DFT results

compound  space group  system  method  remark  volume [Å³/atom]  experimental value
ScGaN2  Cmmm  -  r²SCAN  -  11  -
tetragonal H2PdRb2  I4/mmm, No. 139  -  MACE-MPA-0 (machine-learned potential)  -  24  -
orthorhombic BeMg3SeTe3  Pmm2, No. 25  -  PBEsol  -  28  -
BaMgAl3  I-4m2  -  r2SCAN+rVV10  -  25  -
CdHgTe2  Pmn21  -  HSE06  -  37  -
tetragonal ordered ZrIn0.5Al0.5  P4/mmm, No. 123  (100) in-plane biaxial strain of +1%  r²SCAN  -  21  -
orthorhombic ordered Ge0.25Si0.75  Cmcm, No. 63  -  GFN1-xTB (tight binding)  -  23  -
cinnabar-type HgO  -  -  BLYP+D3  -  17  HgO (Imm2): volume = 16.13 Å³/atom (diffraction)
orthorhombic BrCsF2  Pnnm, No. 58  at p = 4 GPa  PBEsol  -  21  -
PtNi2Ge3  P4/mmm  -  PBEsol  -  14  -
tetragonal ordered Sc0.5Al0.5N  P4/mmm, No. 123  (001) in-plane biaxial strain of +1.2%  PBEsol  -  10  -
K2NiF4-type Ca2O4Si  -  ε_[110] = +0.8%, uniaxial  r2SCAN+D4  -  11  unstrained Ca2O4Si (P21/c): volume = 12.32 Å³/atom (diffraction)
CuBS2  I-42d  -  PET-OMat-S (machine-learned potential)  -  14  -
trigonal AgF6MgNa  P312, No. 149  -  HSE06  -  14  -
ZnSbSe  Pmn21  -  PBEsol  -  23  -
tetragonal GeIn4S3  I4/mmm, No. 139  -  PBEsol  -  22  -
monoclinic Br4InNa2Tl  P2/m, No. 10  ε_[100] = +1.5%, uniaxial  MACE-MPA-0 (machine-learned potential)  -  33  -
LaInF6  Fm-3m  -1% biaxial strain in the (001) plane  PET-MAD-S 1.6 (machine-learned potential)  -  21  -
tetragonal ordered AlAs0.25Sb0.75  I-42m, No. 121  -  r²SCAN  -  28  -
orthorhombic CaLaSi2  Pmc21, No. 26  -  r2SCAN+SOC  -  25  -
double perovskite Ca3O6W  -  (100) in-plane biaxial strain of +2.4%  HSEsol+SOC  -  13  unstrained Ca3O6W (P21/c): volume = 12.91 Å³/atom (diffraction)
monoclinic CaH4Mg3P4  P2, No. 3  -  MACE-MPA-0 (machine-learned potential)  doubtful: it relaxed to a cell whose proportions differ from the given one's by over 8%  18  -
trigonal Pt2S5SeZr  P3m1, No. 156  -  vdW-DF3-opt2  -  20  -
KLaO2  R-3m  at 7.5 GPa  r²SCAN  -  17  KLaO2 (R-3m) at ambient pressure: volume = 18.49 Å³/atom (diffraction)
monoclinic AgAs2AuCs4  C2/m, No. 12  -  PBEsol  -  35  -
rhombohedral InO2Rb  R3m, No. 160  -  PBEsol  -  15  -
orthorhombic CuNiPt2  Pmmm, No. 47  -  SevenNet-0 (machine-learned potential)  -  14  -
monoclinic Al2GaN4Sc  Pm, No. 6  at p = 16 GPa  PET-MAD-S 1.6 (machine-learned potential)  -  11  -
triclinic Hg2S2Se2Si  P1, No. 1  -  PBEsol  -  24  -
hexagonal CSb2Ti6  P-62m, No. 189  -  r²SCAN  -  16  -
trigonal ordered In0.5Al0.5Sb  P3m1, No. 156  (11-20) in-plane biaxial strain of +1.5%  PET-MAD-S 1.6 (machine-learned potential)  -  33  -
trigonal S2Se6Te2Ti5  P3m1, No. 156  (0001) in-plane biaxial strain of +2%  r2SCAN+rVV10  -  23  -